Calculated properties

DFT-HSE06 gives MgCu2Ga (C2/m) a volume of 14.4 Å³ per atom.

DFT-r2SCAN gives Y2ZrO5 (No. 36) (on the lattice of Bi2ZrO5) a lowest optical phonon at the zone centre (negative if imaginary) of 41.43 cm⁻¹, a mean electronic relative permittivity of 3.634 and a long-wavelength refractive index (mean over directions) of 1.906.

PET-OMat-S (machine-learned potential) gives ScFeAu4 (P4/mmm) a highest zone-centre vibration of the computed cell of 245.2 cm⁻¹.

r²SCAN+rVV10 gives MnNi2 (No. 227) (remark: not the ground state) a density of states within about 0.2 eV of the Fermi level of 0.778 states/eV per atom, a spin polarisation near the Fermi level of -60.67 % and a largest spin moment on one atom of 4.007 μB.

DFT-PBEsol predicts that Au3SnBi2 (I4/mmm) has a volume of 24.2 Å³ per atom.

HSE12s gives Pt6CdAg3 (No. 6) (+1.5% biaxial strain in the (010) plane) a volume of 16.3 Å³ per atom.

Experiment gives unstrained VSi2 (P6422) a volume of 12.82 Å³/atom (diffraction). MACE-MPA-0 (machine-learned potential) gives C40 VSi2 (No. 180) (+1% biaxial strain in the (11-20) plane) a volume of 12.8 Å³ per atom.

LAK predicts that Ti2Rh (No. 139) has a volume of 15.9 Å³ per atom.

MS-B86bl predicts that CsY2TlSe4 (P-6m2) has a formation energy of -1.59 eV per atom.

DFT-r2SCAN gives Ti2Os3P2 (No. 160) a formation energy of -0.50 eV per atom.

DFT-r2SCAN gives CuInSiTe3Se (No. 1) a density of 5.437 g/cm³, a mean distance to the nearest neighbour of 2.485 Å, a lattice constant a of 5.840 Å, a lattice constant b of 5.869 Å, a lattice constant c of 7.200 Å and a mean distance from the Si site to its 4 nearest neighbours of 2.487 Å.

DFT-PBEsol predicts that Co2Ag3 (No. 166) has a lowest optical phonon at the zone centre (negative if imaginary) of 51.84 cm⁻¹.